DFT results

Formula; Symmetry; System; Theory; Remark; Result; measured
ZrSn2Se4Te2; P3m1; -0.75% biaxial strain in the (0001) plane; rVV10; -; "electronic density of states near the Fermi level (within about 0.2 eV) 0.245 states/eV per atom; total energy per atom referenced to zero strain 0.888 meV per atom; mean biaxial stress (tension positive) -0.661 GPa"; -
ordered Ga0.5Al0.5N; R3m, #160; -; r²SCAN; -; "lattice constant a 3.135 Å; c-axis lattice parameter 30.73 Å; density ρ 4.749 g/cm³; mean nearest-neighbour distance 1.907 Å; shortest center-to-vertex distance in the N coordination polyhedron 1.883 Å; maximum first-shell bond length around nitrogen 1.958 Å"; -
TiMoSi2C4; P3m1; at 12 GPa; GGA-PBEsol; without LO-TO splitting; highest optical phonon frequency at Γ 815 cm⁻¹; -
Cu2InAlTe4; I-4, #82; -; PET-OMat-S+D3(BJ) (machine-learned potential); -; bulk elastic modulus 53 GPa; -
Sn; C2/m, #12; -; r²SCAN; "metallic, and in good metals electrons carry most of the heat; the lattice part leaves out scattering by electrons, so may be too high"; "minimum optical phonon frequency ω_min at the Γ point (imaginary modes negative) 27.99 cm⁻¹; lattice thermal conductivity at room temperature, averaged over x, y and z 7.319 W/m-K; average κ_L at room temperature (isotopically pure) 7.522 W/m-K"; Sn (I41/amd): thermal conductivity 62.3 W/(m K) (294 K, approximate value)
SrCd3In6O12Te; R3m, #160; -; HSE; doubtful: it includes the strain energy of another functional's geometry; energy of mixing ΔE_mix (reference states: Sr4In6O12Te and Cd4In6O12Te, both in space group I-43m) 2.071 meV per atom; -
Rh2Zn4GeSi; P-6m2, #187; -; r²SCAN; -; electronic density of states near the Fermi level (within about 0.2 eV) 0.185 states/eV per atom; -
Zr2PtS4Se2; C2/m, #12; -; r2SCAN+D3(BJ); -; volume 22.5 Å3/atom; -
Ti2GeN; P6_3/mmc, #194; -; HSE03+SOC; -; calculated VBM–CBM gap 0.00 eV; -
TiCoNiAl; Pmmm, #47; -; PET-OMat-S (machine-learned potential); -; "G_H 58.44 GPa; aggregate Young's modulus Y (VRH) 155.7 GPa; Poisson's ratio (Voigt–Reuss–Hill average) 0.332; polycrystalline longitudinal elastic wave velocity v_l 6.065 km s⁻¹; polycrystalline shear wave velocity 3.040 km s⁻¹; elastic-constant Debye temperature T_D 435.9 K"; -
SrAuIn2Ge; I4mm, #107; -; r²SCAN; -; formation energy per atom -0.56 eV/atom; -
ordered Si0.5Ge0.5; P6_3mc, #186; -0.5% biaxial strain in the (10-10) plane; HSE; without LO-TO splitting; highest optical phonon frequency at Γ 425 cm⁻¹; Si0.5Ge0.5 (diamond-type random alloy, Fd-3m): highest zone-centre phonon 490 cm⁻¹ (film, 300 K, Raman scattering)